Calculated properties

Ho₂NiPt₇ (space group #139), pH: 7; a Pourbaix diagram (r2SCAN, with tabulated energies of ions and oxides); Pourbaix decomposition energy at pH 7 and 0 V: 0.36 eV per atom; fraction of non-O, non-H atoms dissolved or released as gas at pH 7 and 0 V: 20 %; volume of O-bearing solid corrosion products normalized to the volume of material consumed (pH 7, 0 V): 0.0
U9C3P2S4 (space group P-3m1), pH: 7; a Pourbaix diagram (r2SCAN, with tabulated energies of ions and oxides); Pourbaix decomposition energy at pH 7 and 0 V: 2.25 eV per atom; fraction of non-O, non-H atoms dissolved or released as gas at pH 7 and 0 V: 50 %; volume of O-bearing solid corrosion products normalized to the volume of material consumed (pH 7, 0 V): 1.0
UFeSi₂ (space group #11), pH: 7; a Pourbaix diagram (r2SCAN, with tabulated energies of ions and oxides); Pourbaix decomposition energy at pH 7 and 0 V: 3.15 eV per atom; fraction of non-O, non-H atoms dissolved or released as gas at pH 7 and 0 V: 75 %; volume of O-bearing solid corrosion products normalized to the volume of material consumed (pH 7, 0 V): 0.6
sodium yttrium sulfide (NaYS₂) (space group #166), pH: 7; a Pourbaix diagram (r2SCAN, with tabulated energies of ions and oxides); Pourbaix decomposition energy at pH 7 and 0 V: 0.39 eV per atom; fraction of non-O, non-H atoms dissolved or released as gas at pH 7 and 0 V: 100 %; volume of O-bearing solid corrosion products normalized to the volume of material consumed (pH 7, 0 V): 0.0
uranium dinitride (UN₂) (space group #142), pH: 7; a Pourbaix diagram (r2SCAN, with tabulated energies of ions and oxides); Pourbaix decomposition energy at pH 7 and 0 V: 1.34 eV per atom; fraction of non-O, non-H atoms dissolved or released as gas at pH 7 and 0 V: 67 %; volume of O-bearing solid corrosion products normalized to the volume of material consumed (pH 7, 0 V): 1.1